First-principles data

GGA-PBE gives orthorhombic Hf₂SnGeO₈ (Immm, no. 71) (-2.4% biaxial strain parallel to (001)) a hole mass (harmonic mean over directions) of 1.741 m_e, an energy relative to the unstrained cell of 26.19 meV/atom and a mean in-plane stress, positive in tension of -15.24 GPa.
LDA predicts that rhombohedral ScGaAlInO₆ (R3, no. 146) (-1.5% [0001] uniaxial strain) (remark: without LO-TO splitting) has a highest zone-center phonon frequency of 689 cm⁻¹.
GGA-PBEsol gives δ2-molybdenum mononitride (uniaxial [0001] strain of +1%, laterally clamped) a lowest optical phonon at the zone centre (negative if imaginary) of 114.2 cm⁻¹.
GGA-PBEsol gives tetragonal GeSi₃ (P4̄m2, no. 115) (+1.5% biaxial strain parallel to (100)) a volume of 21.2 Å³ per atom.
PBE0@PBE gives trigonal InGaN₂ (P3m1, no. 156) a calculated band gap of 1.72 eV. When In0.5Ga0.5N (alloy, wurtzite, P63mc) is measured, the band gap is 1.75 eV (film, 295 K, optical absorption).
SevenNet-l3i5+D3(BJ) (machine-learned potential) gives orthorhombic Sn₂S₃Se (Pmc2₁, no. 26) a volume of 23.9 Å³ per atom.
optB88-vdW gives W3MoSe8 (Pmm2) (+3% uniaxial strain along [010], other dimensions held) a calculated band gap of 0.95 eV.
GGA-PBEsol gives tetragonal K₂CaSiO₄ (I4̄2m, no. 121) a hole mass (harmonic mean over directions) of 2.533 m_e.
PBEsol0 gives 2H-tungsten diselenide (under 0.5 GPa) a calculated band gap of 1.93 eV. In the lab, WSe2 (P63/mmc) shows a band gap of 1.2 eV (n-type).
GGA-PBEsol gives monoclinic La₂ScInO₆ (P2₁/c, no. 14) (-2.4% biaxial strain parallel to (001)) a mean electron effective mass of 1.01 electron masses.
PET-OMat-S (machine-learned potential) predicts that monoclinic ZrTiV₂Co₄Si₄ (Pm, no. 6) (+1% biaxial strain parallel to (001)) has an energy relative to the unstrained cell of 2.263 meV/atom and a mean in-plane stress, positive in tension of 2.756 GPa.
r²SCAN gives TiTaN2 (P4/mmm) a formation energy of -1.50 eV per atom.
GGA-PBEsol gives trigonal Pt₂NiCuAl₅ (P3m1, no. 156) (-1.5% [0001] uniaxial strain) a lattice constant a of 4.079 Å, a lattice constant c of 10.10 Å, a density of 7.388 g/cm³, a mean distance to the nearest neighbour of 2.458 Å, a shortest distance from Ni to its first shell of neighbours of 2.380 Å and a longest distance from Ni to its first shell of neighbours of 2.905 Å.
PET-OMat-S (machine-learned potential) gives RuCo2NiSi8 (C2/m) (+2% biaxial strain in the (100) plane, other dimensions held) an energy relative to the unstrained cell of 11.59 meV/atom and a mean in-plane stress, positive in tension of 6.618 GPa.
EAM (force field) predicts that tetragonal NiPtAg₂Au₄ (P4/mmm, no. 123) (remark: without LO-TO splitting) has a highest zone-center phonon frequency of 177 cm⁻¹.
LDA gives cubic diamond (carbon) a volume of 5.5 Å³ per atom. Experimentally, C (Fd-3m) has a volume of 5.67 Å³/atom (diffraction).
MACE-MPA-0 (machine-learned potential) predicts that monoclinic HfZrGe₂O₈ (C2/m, no. 12) has a lowest optical phonon at the zone centre (negative if imaginary) of 64.52 cm⁻¹.
PET-OMat-S (machine-learned potential) predicts that tetragonal LaMnZn₂ (P4/mmm, no. 123) has a shear modulus (Hill average) of 26.54 GPa, a Young's modulus (Hill average) of 68.83 GPa, an elastic constant C11 of 64.44 GPa, an elastic constant C12 of 48.98 GPa, an elastic constant C13 of 46.45 GPa and an elastic constant C33 of 105.2 GPa.
r²SCAN gives a sheet of Hf2Sn2TeS3Se4 (+2% biaxial strain in its plane) an electron affinity of 5.73 eV.
LDA gives tetragonal HfW₂VN₂ (P4mm, no. 99) a lattice constant a of 3.062 Å, a lattice constant c of 7.489 Å, a density of 14.79 g/cm³, a mean distance to the nearest neighbour of 2.119 Å, a shortest distance from N to its first shell of neighbours of 1.977 Å and a longest distance from N to its first shell of neighbours of 2.245 Å.
MACE-MPA-0 (machine-learned potential) predicts that rhombohedral Hf₂Ti₃CN₄ (R3m, no. 160) (-1% biaxial strain parallel to (0001)) has an energy relative to the unstrained cell of 3.527 meV/atom and a mean in-plane stress, positive in tension of -5.401 GPa.
LDA gives a free-standing 2D crystal of TiSnSSe₃ (uniaxial strain ε_xx = +1%, x ∥ shortest lattice vector) a work function of 5.66 eV.
GFN1-xTB (tight binding) gives rhombohedral WMoS₄ (R3m, no. 160) (+1.5% biaxial strain parallel to (0001)) (remark: doubtful: it relaxed to a cell whose proportions differ from the given one's by over 8%) a mean electron effective mass of 0.80 electron masses.
GGA-PBE gives TiCo6Ge3Si3 (P3m1) (-3% biaxial strain in the (0001) plane, other dimensions held) a density of states within about 0.4 eV of the Fermi level of 0.701 states/eV per atom, a spin polarisation near the Fermi level of -1.14 %, a largest spin moment on one atom of 0.317 μB, an energy relative to the unstrained cell of 30.94 meV/atom and a mean in-plane stress, positive in tension of -14.52 GPa.